{"formula": "magnesium cadmium zinc telluride Mg₂CdZn₂Te₅", "sg": "P1", "case": "indium atom occupying a zinc lattice site (site 1 of 2), 1-in-6 replacement", "xc": "HSE06", "calculated widest gap near the Fermi level [eV]": 1.429, "calculated gap between filled and empty levels [eV]": 0.000}
{"formula": "rutile titania", "sg": "P4₂/mnm", "case": "bromine atom occupying an oxygen lattice site, 1-in-32 replacement", "experiment": "undoped TiO2 (rutile, P42/mnm): band gap 3.0 eV (direct)", "xc": "HISS", "remark": "doubtful: the cell isn't fully relaxed", "calculated widest gap near the Fermi level [eV]": 2.403, "calculated gap between filled and empty levels [eV]": 2.403, "net spin moment of the cell [μB]": 1, "largest spin moment on one atom [μB]": 0.754}
{"formula": "MgScNO", "sg": "P4/mmm", "case": "neutral nitrogen vacancy, 32 atoms per supercell", "xc": "r2SCAN+rVV10", "calculated widest gap near the Fermi level [eV]": 0.729, "calculated gap between filled and empty levels [eV]": 0.000}
{"formula": "W₂Mo₂SSe₇", "sg": "P3m1", "case": "tantalum atom occupying a tungsten lattice site (site 2 of 2), 1-in-6 replacement", "xc": "r²SCAN", "calculated widest gap near the Fermi level [eV]": 0.278, "calculated gap between filled and empty levels [eV]": 0.000}
{"formula": "Zn₂SeTe", "sg": "Cm", "case": "iodine atom occupying a selenium lattice site (site 2 of 2), 12.5% I substitution", "experiment": "undoped ZnSe0.5Te0.5 (alloy, F-43m): band gap 2.3 eV", "xc": "r²SCAN", "calculated widest gap near the Fermi level [eV]": 1.589, "calculated gap between filled and empty levels [eV]": 0.000}
{"formula": "AgVF6", "sg": "R-3", "xc": "GW (G₀W₀@PBE)", "calculated widest gap near the Fermi level [eV]": 2.815, "calculated gap between filled and empty levels [eV]": 2.815}
{"formula": "rubidium zinc hydride Rb₃ZnH₅", "sg": "I4/mcm", "case": "antimony atom occupying a zinc lattice site, 1-in-4 replacement", "xc": "GW (G₀W₀@HSE06)", "remark": "doubtful", "calculated widest gap near the Fermi level [eV]": 2.639}
{"formula": "rubidium sodium beryllium fluoride Rb₃NaBe₂F₈", "sg": "P3̄m1", "case": "lithium atom occupying a beryllium lattice site, 25% Li substitution", "xc": "HSE06", "calculated widest gap near the Fermi level [eV]": 7.719, "calculated gap between filled and empty levels [eV]": 0.356, "net spin moment of the cell [μB]": 1, "largest spin moment on one atom [μB]": 0.334}
{"formula": "CaSb2F12", "sg": "C2", "case": "neutral F vacancy (site 1 of 6), 45-atom cell", "xc": "HISS", "calculated widest gap near the Fermi level [eV]": 3.350, "calculated gap between filled and empty levels [eV]": 2.723, "net spin moment of the cell [μB]": 1, "largest spin moment on one atom [μB]": 0.155}
{"formula": "europium dichloride", "sg": "Pnma", "case": "neutral europium vacancy, 24 atoms per supercell", "xc": "DD-r2SCANH", "remark": "doubtful: the k-mesh, or the interpolation on it, may be too coarse", "calculated widest gap near the Fermi level [eV]": 3.502, "calculated gap between filled and empty levels [eV]": 0.517}
{"formula": "sodium yttrium bismuth telluride Na₂YBiTe₄", "sg": "P2/m", "case": "tin atom occupying a bismuth lattice site, 1-in-4 replacement", "xc": "HSE06", "calculated widest gap near the Fermi level [eV]": 1.355, "calculated gap between filled and empty levels [eV]": 0.000}
{"formula": "BaSe3", "sg": "Pc", "case": "neutral Se vacancy (site 2 of 3), 32-atom cell", "experiment": "undoped BaSe3 (P-421m): band gap 1.6 eV (powder, optical absorption edge)", "xc": "HSE06", "calculated widest gap near the Fermi level [eV]": 1.580, "calculated gap between filled and empty levels [eV]": 1.580}